Cd2MnI6 in P-31m, on the lattice of Ca2MnI6
functional: LDA
net magnetization: 0.56 Bohr magnetons per atom

A15 Nb3Au
functional: PBEsol
B0: 201 GPa

ZrWSn2Se4S4 in P-1
functional: PBEsol
atomic volume: 24.0 A^3/atom

ScTi3Ag4 in I4mm
functional: r²SCAN+SOC
enthalpy of formation: -0.06 eV atom⁻¹

hexagonal BaPdO3 in #182, on the lattice of CaPdO3
functional: r²SCAN+D3(BJ)
remark: without LO-TO splitting
highest-frequency Γ mode without LO–TO splitting: 737 cm^-1

rhombohedral lead zirconate in #148
functional: PET-OMat-S (machine-learned potential)
atomic volume: 18.2 A^3/atom
experimental value: PbZrO3 (Pbam): volume = 14.27 Å³/atom (100 K, diffraction)

rhombohedral Ca2Rh3As in #166, -1% biaxial strain in the (0001) plane
functional: PBEsol
lowest optical-branch frequency at the BZ center (negative for an imaginary mode): 96.37 cm^-1

cubic NbNi2In in #225
functional: SOGGA
atomic volume: 14.1 A^3/atom

NiSn in P63/mmc
functional: r²SCAN+SOC
electronic density of states near the Fermi level (within about 0.2 eV): 0.499 states/eV per atom
average Fermi velocity: 7.327 10⁵ m/s

Hf2ZrTiO8 in Cmmm
functional: PBEsol
G_VRH: 104.6 GPa
VRH Young's modulus: 271.4 GPa
Poisson's ratio (Voigt–Reuss–Hill average): 0.297
polycrystalline longitudinal sound velocity: 7.075 km/s
vt (polycrystal): 3.801 km/s

tetragonal TaNi3Al2 in #123
functional: HSE06
electronic density of states near the Fermi level (within about 0.2 eV): 0.505 states/eV per atom

Be4Zn4S5Se3 in P3m1
functional: PET-MAD-S 1.6 (machine-learned potential)
C44: 38.10 GPa
Poisson's ratio (Voigt–Reuss–Hill average): 0.265
polycrystalline longitudinal sound velocity: 5.815 km/s
vt (polycrystal): 3.289 km/s
Debye temperature from elastic constants: 414.9 K

monoclinic Pb5S2Te3 in #12
functional: LDA
remark: without LO-TO splitting
highest-frequency Γ mode without LO–TO splitting: 208 cm^-1

orthorhombic Zr2V2CN3 in #65
functional: HISS
atomic volume: 10.6 A^3/atom

rhombohedral BaSrAsI in #160, -0.8% biaxial strain in the (11-20) plane
functional: r²SCAN
strain-induced change in total energy: 0.860 meV/atom
mean in-plane stress σ∥ (positive = tensile): -0.445 GPa

trigonal MgZn2SSe2 in #156
functional: PBEsol
atomic volume: 18.1 A^3/atom